| formula | symmetry | case | functional | remark | result | measured |
|---|---|---|---|---|---|---|
| Rb2B2Se7 | #2 | C_B, 1 in 8 | HSE06 | - | length of lattice vector a 7.433 Å; b-axis lattice constant 9.042 Å; cell parameter along the c axis 11.51 Å; average distance from the dopant site to its 4 nearest neighbors 1.963 Å; lattice volume change on a per-atom basis 0.900 % | - |
| IrMoO5 | Amm2 | Nb substituting for Mo, 1 in 4 | r2SCAN | - | length of lattice vector a 3.753 Å; b-axis lattice constant 3.907 Å; cell parameter along the c axis 12.44 Å; average distance from the dopant site to its 6 nearest neighbors 1.981 Å; lattice volume change on a per-atom basis 0.743 % | - |
| BaRu2O8 | P-1 | N substituting for O (site 3 of 3), 1 in 24 | r2SCAN | - | length of lattice vector a 5.337 Å; b-axis lattice constant 6.065 Å; cell parameter along the c axis 6.756 Å; average distance from the impurity site to its closest neighbour 1.646 Å; lattice volume change on a per-atom basis 0.363 % | - |
| Ti3InS6 | P-3m1 | - | r2SCAN+rVV10 | - | length of lattice vector a 3.404 Å; cell parameter along the c axis 19.60 Å | - |
| Co8Cr | #139 | Zn_Co (next to 11 Co and 1 Cr), 1 in 24 | r2SCAN | doubtful: the cells may be in different spin or electronic states, so their differences needn't come from the stated change | length of lattice vector a 7.532 Å; cell parameter along the c axis 3.548 Å; average distance from the dopant site to its 12 nearest neighbors 2.537 Å; lattice volume change on a per-atom basis 0.153 % | - |
| FeTlBr4 | #52 | - | HSE06 | not the ground state | length of lattice vector a 7.811 Å; b-axis lattice constant 10.77 Å; cell parameter along the c axis 10.63 Å; density 4.306 g/cm^3; mean NN distance 2.528 Å; shortest interatomic distance d_min 2.349 Å | a = 7.773, b = 10.275, c = 10.191 Å (diffraction, on the paper's own axes) |
| hcp Ru | P63/mmc | V substituting for Ru, 2.78% V | r2SCAN | - | length of lattice vector a 2.702 Å; cell parameter along the c axis 4.264 Å; average distance from the dopant site to its 12 nearest neighbors 2.667 Å; lattice volume change on a per-atom basis -0.071 % | - |
| AlGa2BP4 | #156 | - | r2SCAN | - | length of lattice vector a 3.691 Å; cell parameter along the c axis 12.34 Å | - |
| Zn2Ni3W | #123 | - | r2SCAN | - | length of lattice vector a 2.669 Å; cell parameter along the c axis 10.17 Å; density 11.24 g/cm^3; mean NN distance 2.517 Å; shortest interatomic distance d_min 2.488 Å | - |
| AlMoV6 | #38 | - | r2SCAN | - | length of lattice vector a 4.212 Å; b-axis lattice constant 6.076 Å; cell parameter along the c axis 8.565 Å | - |
| FeRh5Pt4 | P4/mmm | - | PBEsol | not the ground state | length of lattice vector a 2.705 Å; cell parameter along the c axis 18.97 Å; density 16.16 g/cm^3; mean NN distance 2.660 Å; shortest interatomic distance d_min 2.555 Å | - |
| CoPt3 | Pm-3m | Nb substituting for Co, 25% Nb | PBEsol | - | length of lattice vector a 3.864 Å; average distance from the dopant site to its 12 nearest neighbors 2.742 Å; lattice volume change on a per-atom basis 2.612 % | - |